Calculated properties

We ran r2SCAN on Ga₆N₃P₂As in No. 156 and found that its density of states within about 0.4 eV of the Fermi energy is 0.055 states/eV per atom. When ordered Sn₀.₅Ge₀.₅As in No. 122 is calculated with PBEsol, the mass density is 5.914 g/cm^3, the nearest-neighbor distance averaged over all atoms is 2.557 Å, the cell parameter a is 6.917 Å, the c-axis length is 8.009 Å and the mean bond length between the As site and its 2 nearest neighbours is 2.463 Å. We ran MACE-MPA-0 (machine-learned potential) on HfTi₂VO₈ in No. 3 (biaxially strained by +1.6% in the (010) plane, cell otherwise fixed) and found that its E_strain is 7.955 meV atom⁻¹ and its mean in-plane stress σ∥ (positive = tensile) is 7.041 GPa. We ran PBEsol on TiSO₅ in No. 62 (remark: doubtful: it includes the strain energy of another functional's geometry) and found that its formation energy per atom is -2.12 eV/atom. As measured, TiSO5 (phase not stated) has a formation enthalpy of -2.4238 eV/atom (298 K). We ran PBEsol on In5Sb4Bi in Imm2 (+1.5% biaxial strain in the (001) plane, other dimensions held) and found that its E_strain is 4.277 meV atom⁻¹ and its mean in-plane stress σ∥ (positive = tensile) is 1.265 GPa. We ran MACE-MPA-0 (machine-learned potential) on ordered In₀.₇₅Ga₀.₂₅N in No. 186 (+1% biaxial strain parallel to (101̄0)) and found that its E_strain is 2.044 meV atom⁻¹ and its mean in-plane stress σ∥ (positive = tensile) is 2.187 GPa. When HfZrO4 in P-4m2 is calculated with GW (G0W0 from LDA), the computed band gap is 6.07 eV. When ordered PbZr₀.₅Ti₀.₅O₃ in No. 87 is calculated with BLYP, the volume per atom is 13.9 Å^3/atom. When Au in Fm-3m is calculated with PBE, the density of states within about 0.2 eV of the Fermi energy is 0.292 states/eV per atom, the Fermi-surface average of vF is 13.27 10⁵ m/s, the Voigt–Reuss–Hill shear modulus is 18.51 GPa, the VRH Young's modulus is 53.20 GPa, the elastic tensor component C11 is 154.9 GPa and the elastic tensor component C12 is 133.2 GPa. Measurements on Au (Fm-3m) find a shear modulus of 28 GPa (fcc, 293 K), a Young's modulus of 79 GPa (fcc), a C11 of 192.9 GPa (fcc, single crystal, 298 K) and a C12 of 157 GPa (fcc). When a 2D form of Bi₂ScSbTe₆ is calculated with PBEsol (remark: doubtful), the EA is 4.64 eV. When ordered Zr₀.₅Ti₀.₅O₂ in No. 7 is calculated with PBE (remark: doubtful), the direction-averaged hole mass mh (harmonic mean) is 2.852 m₀. We ran WC on ordered Ga₀.₅Al₀.₅N in No. 31 (-2.4% uniaxial deformation along [100]) and found that its computed smallest direct gap is 2.710 eV. When rock-salt titanium(IV) carbide in No. 225 is calculated with PBEsol, the elastic tensor component C44 is 171.0 GPa, the melting temperature is 3030 K, the Poisson's ratio (Voigt–Reuss–Hill average) is 0.214, the longitudinal sound speed in the polycrystalline material is 10.15 km s⁻¹, the vt (polycrystal) is 6.119 km s⁻¹ and the Debye temperature from elastic constants is 938.2 K. When TiC (Fm-3m) is measured, the C44 is 175 GPa (cubic, single crystal, 298 K), the melting point is 3100 °C, or 3373 K (approximate), the Poisson's ratio is 0.19, the longitudinal speed of sound is 10.09 km/s (ceramic, 96% dense, pulse-echo ultrasonic), the transverse speed of sound is 6.1 km/s (ceramic, 96% dense, pulse-echo ultrasonic) and the Debye temperature is 916 K (single crystal). When Sc5InN6 in Cmmm (+2% biaxial strain in the (100) plane, other dimensions held) is calculated with r2SCAN, the effective mass of electrons is 0.32 m₀. We ran PBE on cubic titanium disulphide in No. 227 (P = 2 GPa) (remark: without LO-TO splitting) and found that its highest-frequency Γ mode without LO–TO splitting is 379 cm^-1. We ran rev-vdW-DF2 on a 2D form of Hf₂ZrS₆ (strained +2% along both in-plane axes) (remark: doubtful) and found that its effective mass of electrons is 0.52 m₀. When Mo₃Nb₂Cr₃N₈ in No. 6 is calculated with PBEsol (remark: not the ground state), the net magnetization is 0.40 μ_B/atom. When titanium(IV) oxide in No. 152 is calculated with rigid-ion Morse (force field), the incompressibility is 89 GPa. Measurements on TiO2 (rutile, P42/mnm) find a bulk modulus of 217.1 GPa. When a sheet of PtSe2 is calculated with PBEsol, the EA is 4.34 eV. We ran GFN1-xTB (tight binding) on ordered In₀.₂₅Ga₀.₅Al₀.₂₅P in No. 6 and found that its volume per atom is 22.9 Å^3/atom. We ran PET-OMat-S (machine-learned potential) on CuAl₇ in No. 12 (-1.2% biaxial strain parallel to (001)) and found that its E_strain is 1.513 meV atom⁻¹ and its mean in-plane stress σ∥ (positive = tensile) is -1.335 GPa. We ran PBEsol on SiZr₂TiO₈ in No. 115 and found that its computed smallest direct gap is 1.880 eV. When cubic scandium(III) nitride (+2% uniaxial deformation along [001]) is calculated with AM05, the E_strain is 4.779 meV atom⁻¹ and the uniaxial tensile stress (negative in compression) is 6.697 GPa. When CdZn₂O₃ in No. 44 is calculated with PBE, the mass density is 5.852 g/cm^3, the nearest-neighbor distance averaged over all atoms is 2.036 Å, the cell parameter a is 3.366 Å, the cell length b is 10.20 Å, the c-axis length is 4.816 Å and the mean bond length between the Cd site and its 4 nearest neighbours is 2.227 Å. When half-Heusler TiNiSi (cell parameters taken from VNiSi) is calculated with PBEsol, the net magnetization is 0.00 μ_B/atom. We ran PBEsol on ordered Ta₀.₅Nb₀.₅P in No. 7 (biaxially strained by +3% in the (001) plane, cell otherwise fixed) and found that its nearest-neighbor distance averaged over all atoms is 2.553 Å, its shortest P–X distance (X in the first shell) is 2.551 Å and its longest center-to-vertex distance in the P coordination polyhedron is 2.588 Å. We ran PBEsol on Pb₂HfSnO₆ in No. 87 and found that its computed band gap is 2.30 eV. We ran PBEsol on Cs₂BaHfS₄ in No. 164 and found that its density of states within about 0.2 eV of the Fermi energy is 0.790 states/eV per atom. When bismuth antimonide in No. 225 is calculated with r2SCAN, the volume per atom is 32.1 Å^3/atom. We ran MACE-MPA-0 (machine-learned potential) on ordered Ca₀.₅Sr₀.₅ZrO₃ in No. 38 and found that its lowest zone-centre optic mode frequency (negative when imaginary) is -88.24 cm^-1. We ran PBEsol on HfTaNb₂N₄ in No. 156 and found that its formation energy per atom is -1.42 eV/atom. When LiCdPO₄ in No. 82 (biaxially strained by +1.6% in the (110) plane, cell otherwise fixed) is calculated with PBE, the nearest-neighbor distance averaged over all atoms is 1.726 Å, the shortest Cd–X distance (X in the first shell) is 2.239 Å and the longest center-to-vertex distance in the Cd coordination polyhedron is 2.242 Å.